Simulation summary

* TlLaTe₂ (#166): r2SCAN+rVV10 formation enthalpy -1.3 eV per atom
* Ta₄NiSi (#124): DFT (r2SCAN) formation enthalpy -0.4 eV per atom
* SrAgP (#194): DFT (r2SCAN) formation enthalpy -0.9 eV per atom
* K4BeSb2 (R-3m): r2SCAN+rVV10 formation enthalpy -0.5 eV per atom
* Ca₂SbI (#166): r2SCAN+rVV10 formation enthalpy -1.5 eV per atom
* KScO₂ (#166): DFT (r2SCAN) formation enthalpy -3.0 eV per atom
* A15 Nb₃Sn (#223): DFT (PBEsol) formation enthalpy -0.2 eV per atom; vs observed: NbSn0.3333 (alloy, Pm-3n): formation enthalpy = -21.59 kJ/mol (298 K, Knudsen effusion mass spectrometry at high temperature)
* Nb₄NiSi (#124): DFT (r2SCAN) formation enthalpy -0.4 eV per atom
* SrZnIn₃ (#107): DFT (r2SCAN) formation enthalpy -0.4 eV per atom
* Cs₂GeF₆ (#164): DFT (r2SCAN) formation enthalpy -3.0 eV per atom
* L10 CoPt (#123): DFT (r2SCAN) formation enthalpy -0.1 eV per atom
* CsTlO₂ (#166): DFT (r2SCAN) formation enthalpy -1.0 eV per atom
* K4ZnP2 (R-3m): r2SCAN+rVV10 formation enthalpy -0.5 eV per atom
* CeCoSi2 (Cmcm): DFT (PBE) formation enthalpy -0.8 eV per atom
* Tl₂HgSiSe₄ (#121): r2SCAN+rVV10 formation enthalpy -0.5 eV per atom